Calculated properties

Compound & Symmetry & Case & experiment & Theory & Remark & Result \\
\hline
In$_3$Se$_2$S & - & two-dimensional (2D) nanosheet, in-plane strain: +1.5%, biaxial & - & DFT (PBEsol) & doubtful & CBM depth below vacuum 4.7 eV \\
KTaS$_3$ (potassium tantalum sulfide) & R3c & - & - & PET-OMAD-S+D3(BJ) (machine-learned potential) & doubtful & formation enthalpy -1.2 eV atom⁻¹ \\
NaLiSe2 & P63/mmc & - & - & PET-OMat-S (machine-learned potential) & without LO-TO splitting & highest-frequency Γ mode without LO–TO splitting 223 1/cm \\
VPt$_3$Se$_8$ (vanadium platinum selenide) & P2/m & - & - & PBE+D3(BJ) & - & formation enthalpy -0.4 eV atom⁻¹ \\
Co$_3$RuGeSi$_3$ & R3 & - & - & DFT (PBE) & - & mass density 7.559 g/cm^3; nearest-neighbor distance averaged over all atoms 2.346 Å; cell length a 6.422 Å; cell parameter along the c axis 8.023 Å; average nearest-neighbor distance at the 13-coordinate Ru site 2.636 Å \\
HfNb$_4$C$_2$N$_3$ & R3m & under 8 GPa & - & TPSS & - & density of states within about 0.2 eV of the Fermi energy 0.335 states/eV per atom \\
HfTi$_2$WO$_8$ (hafnium titanium tungsten oxide) & Imm2 & - & - & DFT-LDA & doubtful: it includes the strain energy of another functional's geometry & formation enthalpy -3.2 eV atom⁻¹ \\
ordered Hf$_{0.5}$Zr$_{0.5}$C & R$\bar{3}$m & (0001) biaxial strain, ε = +1% & - & DFT (PBEsol) & - & density of states within about 0.2 eV of the Fermi energy 0.147 states/eV per atom \\
InGaO$_3$ (indium gallium oxide) & R3c & (0001) biaxial strain, ε = -3% & unstrained InGaO3 (β-Ga2O3 type, C2/m): band gap 3.3 eV (approximate) & HSE06@PBE & - & calculated lowest direct bandgap 3.565 eV \\
VCoSi (vanadium cobalt silicide) & F$\bar{4}$3m & - & VCoSi (Pnma): volume 12.23 Å³/atom (293 K, diffraction) & DFT-LDA & - & cell volume per atom 13 Å³/atom \\
ordered Mg$_{0.375}$Zn$_{0.625}$O & Imm2 & (010) biaxial strain, ε = +1.5% & - & DFT (PBE) & - & cell volume per atom 13 Å³/atom \\
sodium lanthanum titanate & I$\bar{4}$2m & - & - & SevenNet-0 (machine-learned potential) & without LO-TO splitting & highest-frequency Γ mode without LO–TO splitting 779 1/cm \\